## Cs<sub>2</sub>Sc<sub>18</sub>S<sub>21</sub> in P-62m
r²SCAN+rVV10 results
atomic volume: 20.1 A^3/atom

## Pb3BiTe4 in Pm-3m
r²SCAN+rVV10 results
atomic volume: 34.2 A^3/atom

## Er6Ni5Si5I in P-6m2
r2SCAN results
atomic volume: 18.8 A^3/atom

## BaZnO<sub>2</sub> in P3<sub>1</sub>21
r2SCAN results
atomic volume: 16.8 A^3/atom
observed: volume = 16.84 Å³/atom (diffraction)

## Sc<sub>8</sub>Ag<sub>4</sub>Ga<sub>3</sub>Sn in P4/mmm
r2SCAN results
atomic volume: 19.9 A^3/atom

## ZnSO4 in Pnma
HSEsol results
atomic volume: 11.2 A^3/atom
observed: volume = 11.55 Å³/atom (diffraction)

## Cu4Si in Cmcm
r2SCAN results
atomic volume: 11.6 A^3/atom

## BeGaVO<sub>4</sub> in Pnma
r2SCAN results
atomic volume: 9.2 A^3/atom

## PbCu<sub>6</sub>MnW<sub>8</sub>O<sub>32</sub> in P1
r²SCAN+U results
atomic volume: 11.6 A^3/atom

## PbLa6O4(PO4)4 in P-1
r2SCAN results
atomic volume: 14.1 A^3/atom

## K3Al2H6F3 in P63/m
r²SCAN+rVV10 results
atomic volume: 19.5 A^3/atom

## ordered Hf<sub>0.75</sub>Zr<sub>2.25</sub>O in R32
r2SCAN results
atomic volume: 17.7 A^3/atom